When tetragonal TeMoO6 in P4mm is calculated with PBE, the c33 is 316.4 GPa, the c44 is 60.69 GPa, the Poisson's ratio (Voigt–Reuss–Hill average) is 0.235, the polycrystalline P-wave velocity is 7.914 km s⁻¹, the isotropic aggregate V_S is 4.657 km s⁻¹ and the Debye characteristic temperature from elastic data is 637.0 K.
We ran PBEsol on tetragonal In2GaN3 in I4/mmm and found that its c33 is 286.4 GPa, its c44 is 133.1 GPa, its Poisson's ratio (Voigt–Reuss–Hill average) is 0.252, its polycrystalline P-wave velocity is 6.374 km s⁻¹, its isotropic aggregate V_S is 3.669 km s⁻¹ and its Debye characteristic temperature from elastic data is 535.0 K.
We ran PBE+D3(BJ) on beta-GaSe in P63/mmc and found that its c33 is 38.55 GPa, its c44 is 9.27 GPa and its Poisson's ratio (Voigt–Reuss–Hill average) is 0.250.
When tetragonal InScAl2N4 in P-42m is calculated with PBEsol, the c33 is 240.5 GPa, the c44 is 90.74 GPa, the Poisson's ratio (Voigt–Reuss–Hill average) is 0.320, the polycrystalline P-wave velocity is 7.603 km s⁻¹, the isotropic aggregate V_S is 3.915 km s⁻¹ and the Debye characteristic temperature from elastic data is 562.7 K.
We ran PBEsol on BAlN2 in P-4m2 and found that its c33 is 516.2 GPa, its c44 is 212.9 GPa, its Poisson's ratio (Voigt–Reuss–Hill average) is 0.228, its calculated Vickers hardness (empirical relation) is 26.94 GPa, its polycrystalline P-wave velocity is 12.23 km s⁻¹ and its isotropic aggregate V_S is 7.256 km s⁻¹.
When tetragonal TiSF2 in P4/mmm is calculated with AM05, the c33 is 286.0 GPa, the c44 is 33.69 GPa, the Poisson's ratio (Voigt–Reuss–Hill average) is 0.277, the polycrystalline P-wave velocity is 7.721 km s⁻¹, the isotropic aggregate V_S is 4.290 km s⁻¹ and the Debye characteristic temperature from elastic data is 547.3 K.
We ran LDA on CuAu-ordered InGaP2 in P-4m2 and found that its c33 is 119.3 GPa, its c44 is 54.99 GPa, its Poisson's ratio (Voigt–Reuss–Hill average) is 0.273, its calculated Vickers hardness (empirical relation) is 6.406 GPa, its polycrystalline P-wave velocity is 5.417 km s⁻¹ and its isotropic aggregate V_S is 3.029 km s⁻¹.
When LiNbF3 in P63/mmc is calculated with PBEsol, the c33 is 138.0 GPa and the c44 is 1.61 GPa.
When InGaSeTe in R3m is calculated with LDA, the c33 is 32.21 GPa, the c44 is 10.44 GPa and the Poisson's ratio (Voigt–Reuss–Hill average) is 0.258.
When tetragonal thallium gallium sulfide in I4/mcm is calculated with LDA, the c33 is 126.6 GPa, the c44 is 15.34 GPa, the Poisson's ratio (Voigt–Reuss–Hill average) is 0.304, the polycrystalline P-wave velocity is 3.277 km s⁻¹, the isotropic aggregate V_S is 1.738 km s⁻¹ and the Debye characteristic temperature from elastic data is 206.6 K.
When hexagonal tin in P63/mmc is calculated with LDA, the c33 is 96.12 GPa, the c44 is 23.57 GPa, the Poisson's ratio (Voigt–Reuss–Hill average) is 0.249, the calculated Vickers hardness (empirical relation) is 4.191 GPa, the polycrystalline P-wave velocity is 3.723 km s⁻¹ and the isotropic aggregate V_S is 2.153 km s⁻¹. Experimentally, Sn (I41/amd) has a Poisson's ratio of 0.36, a Vickers hardness of 5 kgf/mm² (typical value), a longitudinal speed of sound of 3.32 km/s (298 K) and a transverse speed of sound of 1.67 km/s (293 K, isotropic solid).
When tetragonal CaPbSn2O6 in P4/mmm is calculated with r2SCAN, the c33 is 320.0 GPa, the c44 is 81.53 GPa, the Poisson's ratio (Voigt–Reuss–Hill average) is 0.269, the polycrystalline P-wave velocity is 6.371 km s⁻¹, the isotropic aggregate V_S is 3.579 km s⁻¹ and the Debye characteristic temperature from elastic data is 501.2 K.
When Pb5Cl2Br8 in P4/n is calculated with PBEsol, the c33 is 36.53 GPa, the c44 is 12.08 GPa, the Poisson's ratio (Voigt–Reuss–Hill average) is 0.323, the polycrystalline P-wave velocity is 2.783 km s⁻¹, the isotropic aggregate V_S is 1.424 km s⁻¹ and the Debye characteristic temperature from elastic data is 154.0 K.
When YNi2Si2 in I4/mmm is calculated with PBE, the c33 is 222.0 GPa, the c44 is 86.48 GPa, the Poisson's ratio (Voigt–Reuss–Hill average) is 0.275, the polycrystalline P-wave velocity is 6.341 km s⁻¹, the isotropic aggregate V_S is 3.532 km s⁻¹ and the Debye characteristic temperature from elastic data is 473.9 K.
When wurtzite aluminium phosphide in P63mc is calculated with PBE, the c33 is 171.0 GPa and the c44 is 38.58 GPa.
When trigonal Ga2AlN3 in P-3m1 (using the Sc2AlN3 cell parameters) is calculated with PBE, the c33 is 380.5 GPa and the c44 is 56.20 GPa.